DFT results

We ran DFT-PBEsol on ScGaAlN3 in I4mm ((001) plane strained biaxially by -3%) and found that its hole effective mass mh* harmonically averaged over directions is 0.260 m0, its strain energy Es is 22.50 meV atom⁻¹ and its mean in-plane normal stress in the tension-positive convention is -12.81 GPa. When unstrained SiO2 (P42/mnm) is measured, the optical gap is 8.75 eV (single crystal, 290 K, optical absorption threshold). When SiO2 in P6422 (+1.5% uniaxial strain along [1-100]) is calculated with HSE06@PBE, the computed direct band gap is 7.652 eV. When YInN2 in P4/mmm is calculated with DFT-PBEsol, the formation energy per atom is -0.8 eV/atom. When V3GeN in Cmcm (P = 7.5 GPa) is calculated with DFT-PBEsol, the computed E_gap is 0.0 eV. We ran DFT-PBE on Fe4In3C2 in P4/mmm and found that its lattice constant a is 9.241 Å and its unit-cell edge length c is 2.864 Å. We ran DFT-PBE on Sn4SiGeN8 in Pm and found that its volume per atom is 15 A^3/atom. When GaBN2 in Pmm2 is calculated with r2SCAN+rVV10 (remark: doubtful), the hole effective mass mh* harmonically averaged over directions is 0.670 m0. We ran vdW-DF-cx on hexagonal Ni2In in P6_3/mmc (P = 4.5 GPa) (remark: doubtful: the average over energy may be far from the value at the Fermi level itself, and can even change the other way) and found that its electronic DOS in a window of about ±0.2 eV centered on the Fermi energy is 0.672 states/eV per atom.